Pd; PBE; atomic volume: 15 Å^3/atom [experiment: volume = 14.71 Å³/atom (diffraction)]
GeSSe in Cc, -1% uniaxial strain along [001]; PET-OMAD-S (machine-learned potential); E_strain: 0.327 meV atom⁻¹; uniaxial stress (+ tensile, − compressive): -0.399 GPa
EuBi₃ in P4/mmm, No. 123, +0.75% biaxial strain in the (001) plane; r²SCAN; electronic DOS in a window of about ±0.4 eV centered on the Fermi energy: 0.858 states/eV per atom; largest atomic spin magnetic moment: 6.893 Bohr magnetons
MgCuTe₂ in P3m1, No. 156; PET-OMat-S (machine-learned potential); G_VRH: 6.60 GPa; E_VRH: 18.76 GPa; C11: 48.35 GPa; C12: 34.50 GPa; C13: 33.03 GPa; C33: 64.01 GPa
ScTeCl, two-dimensional crystal; PBE; EA: 5.0 eV
orthorhombic InS in Pnnm, +3% shear strain between [100] and [001]; LDA; computed energy gap: 0.7 eV [experiment: unstrained InS (orthorhombic, Pnnm): band gap = 2.11 eV (single crystal, 10 K, optical absorption)]
La₂MoN₂O₂ in P-6m2, No. 187, at 1.5 GPa; SevenNet-0 (machine-learned potential) (remark: doubtful: it relaxed to a cell whose proportions differ from the given one's by over 8%); atomic volume: 16 Å^3/atom
Ta₄CN₃ in R-3m, No. 166, at 7.5 GPa; PBE; computed energy gap: 0.0 eV
PdNiTe₄ in P2/m, No. 10, +1.5% biaxial strain in the (001) plane; vdW-DF-C09; atomic volume: 24 Å^3/atom
SrBaZr₂O₆ in P4/mmm, No. 123; MACE-MPA-0+D3(BJ) (machine-learned potential); atomic volume: 15 Å^3/atom
Mn3NiN in P4/mmm, +0.5% uniaxial strain along [110]; PBE; net spin moment: 0.9 μB per atom
VW₂MoSi₈ in P2/m, No. 10, -2% biaxial strain in the (010) plane; r²SCAN; distance from V to its farthest first-shell neighbor: 2.589 Å; out-of-plane strain normal to (010): 0.637 %
Ga4N3Cl3, sheet; GLLB-SC; computed energy gap: 4.5 eV
CdTiNSb in P3m1, No. 156; PET-OMat-S (machine-learned potential); min. optical phonon freq. at Γ (imag. as negative): 55.16 cm⁻¹
L10 MnPt; rSCAN; electronic DOS in a window of about ±0.4 eV centered on the Fermi energy: 0.361 states/eV per atom; largest atomic spin magnetic moment: 3.878 Bohr magnetons [experiment: ordered moment = 4.3 μB (for Mn, neutron diffraction)]
VTa₂C₃ in P-3m1, No. 164, on the lattice of HfTa2C3; rev-vdW-DF2; electronic DOS in a window of about ±0.4 eV centered on the Fermi energy: 0.459 states/eV per atom
ordered Ge₀.₂₅Sn₀.₃₇₅Si₀.₃₇₅ in R3m, No. 160, at 2 GPa; PBEsol; relative change in volume ΔV/V0: -2.952 %
ordered Ta₃Ge₀.₅Si₀.₅ in Pm-3, No. 200, +1% biaxial strain in the (110) plane, other dimensions held; PBEsol; average nearest-neighbor distance: 2.618 Å; min. Ge–1NN distance: 2.857 Å; distance from Ge to its farthest first-shell neighbor: 2.876 Å
Ag₇MnAs₄ in P-42m, No. 111, at 1 GPa; MACE-MPA-0 (machine-learned potential); atomic volume: 21 Å^3/atom
CdZnS2 in P3m1; AM05; atomic volume: 22 Å^3/atom
A-type Y₂O₃ in P-3m1, No. 164, +1% biaxial strain in the (11-20) plane; GW (G0W0 from PBEsol); computed smallest direct gap: 6.049 eV [experiment: unstrained Y2O3 (cubic, Ia-3): band gap = 5.6 eV]
Hf₂S₂SeTe in P3m1, No. 156, on the lattice of Mo2S2SeTe; PBE+D3(BJ); average nearest-neighbor distance: 2.567 Å; ⟨dNN⟩ (Hf site, 6-fold coordination): 2.617 Å
Re3Co3Pt2 in P-6m2; PBEsol; theoretical density: 17.82 g/cm³; average nearest-neighbor distance: 2.577 Å; lattice parameter a: 5.383 Å; c lattice constant: 4.179 Å; ⟨dNN⟩ (Co site, 12-fold coordination): 2.640 Å
InBNBi in Cm, No. 8, on the lattice of InBNSb; PBE+D3(BJ); computed energy gap: 0.0 eV